{"compound": "cubic GaIrTiZn", "space_group": "F-43m", "method": "MACE-MPA-0 (machine-learned potential)", "lowest q = 0 optical phonon frequency ν_opt (minus sign if imaginary) [cm-1]": 104.2}
{"compound": "Cd2SiO4", "space_group": "P-3m1", "method": "LAK", "remark": "doubtful: it includes the strain energy of another functional's geometry", "ΔHf [eV/atom]": -2.1}
{"compound": "monoclinic Sn2Ca3SrO8", "space_group": "Pm", "method": "G0W0+BSE", "589 nm refractive index with excitonic contributions included": 1.984}
{"compound": "tetragonal In4BAs5", "space_group": "I-4", "method": "GGA-PBEsol", "ΔHf [eV/atom]": -0.1}
{"compound": "tetragonal TlCs4I4Cl", "space_group": "I4", "system": "+1.6% [100] uniaxial strain, lateral dimensions fixed", "method": "PET-OMAD-S (machine-learned potential)", "remark": "without LO-TO splitting", "ω_max(Γ) [cm-1]": 113}
{"compound": "cubic Au3Ru", "space_group": "Pm-3m", "method": "BEEF-vdW", "bulk modulus K [GPa]": 141}
{"compound": "tetragonal GaAs", "space_group": "I4mm", "method": "r²SCAN", "ρλ perpendicular to the c-axis [10⁻¹⁶ Ω m²]": 8.922, "ρ0 × λ (∥ c) [10⁻¹⁶ Ω m²]": 26.19}
{"compound": "monoclinic NbHfSi2O7", "space_group": "C2", "method": "AM05", "computed band gap [eV]": 0.0}
{"compound": "tetragonal CrV2Ti", "space_group": "P4/mmm", "method": "MS0", "ΔHf [eV/atom]": 0.1}
{"compound": "ilmenite-type NiMnO3", "space_group": "R-3", "system": "-1% biaxial strain parallel to (0001)", "method": "r²SCAN", "remark": "without LO-TO splitting", "ω_max(Γ) [cm-1]": 675}
{"compound": "monoclinic ZnCd3S3Se", "space_group": "Pm", "method": "GGA-PBEsol", "hole effective mass mh* harmonically averaged over directions [m0]": 0.297, "shear modulus (VRH average) [GPa]": 19.38, "modulus of elasticity (Hill average) [GPa]": 52.62, "Poisson's ratio (Voigt–Reuss–Hill average)": 0.357, "longitudinal wave velocity of the polycrystalline aggregate [km/s]": 4.182, "polycrystalline transverse sound velocity [km/s]": 1.970}
{"compound": "TiNb2AlC2", "space_group": "P63/mmc", "method": "WC", "computed band gap [eV]": 0.0}
{"compound": "rock-salt ScS", "space_group": "Fm-3m", "system": "-2.25% [001] uniaxial strain, lateral dimensions fixed", "method": "optB86b-vdW", "computed band gap [eV]": 0.0, "observed": "unstrained ScS (Fm-3m): band gap 0 eV (metallic, no gap)"}
{"compound": "orthorhombic IrRu5V2", "space_group": "Amm2", "method": "BEEF-vdW", "average volume per atom [Å3/atom]": 14}
{"compound": "Na3Cd2Cl7", "space_group": "I4/mmm", "method": "GGA-PBEsol", "remark": "without LO-TO splitting", "ω_max(Γ) [cm-1]": 279}
{"compound": "MgScZr2", "space_group": "Pmm2", "method": "DFT-LDA", "ΔHf [eV/atom]": 0.0}
{"compound": "RbKCa2P2", "space_group": "P4mm", "method": "PET-OMat-S (machine-learned potential)", "average volume per atom [Å3/atom]": 33}
{"compound": "triclinic KCs3H4O4", "space_group": "P1", "method": "SevenNet-l3i5 (machine-learned potential)", "ΔHf [eV/atom]": -1.3}
{"compound": "tetragonal Ag3AsS4", "space_group": "I-42m", "method": "r²SCAN", "lattice parameter along the a axis [Å]": 5.726, "lattice parameter c [Å]": 11.10, "calculated density [g/cm³]": 4.808, "nearest-neighbor distance averaged over all atoms [Å]": 2.333}
{"compound": "trigonal Sn2CuNiCo", "space_group": "P3m1", "system": "+2% biaxial strain parallel to (11-20)", "method": "r²SCAN", "(11-20) out-of-plane strain [%]": -1.717}
{"compound": "tetragonal Cr2LaSi2C", "space_group": "P4/mmm", "system": "+1% [001] uniaxial strain, lateral dimensions fixed", "method": "r²SCAN", "DOS within ~0.2 eV of EF [states/eV per atom]": 0.574, "strain energy Es [meV atom⁻¹]": 1.229, "uniaxial stress σ (positive in tension) [GPa]": 2.617}
{"compound": "cubic ThO2", "system": "under 3 GPa pressure", "method": "r²SCAN", "remark": "without LO-TO splitting", "ω_max(Γ) [cm-1]": 461, "observed": "ThO2 (Fm-3m): highest zone-centre phonon 466 cm⁻¹ (by Raman spectroscopy, on a single crystal)"}
{"compound": "tetragonal Pb2Cl5F", "space_group": "I4mm", "method": "GGA-PBEsol", "hole effective mass mh* harmonically averaged over directions [m0]": 1.287, "highest phonon frequency at q = 0 for the cell used in the calculation [cm-1]": 348.4}
{"compound": "monoclinic InNaCs2I4", "space_group": "P2/m", "system": "(001) in-plane biaxial strain of +3%, no out-of-plane cell relaxation", "method": "DFT-LDA", "strain energy Es [meV atom⁻¹]": 7.790, "mean biaxial stress (tension positive) [GPa]": 0.903}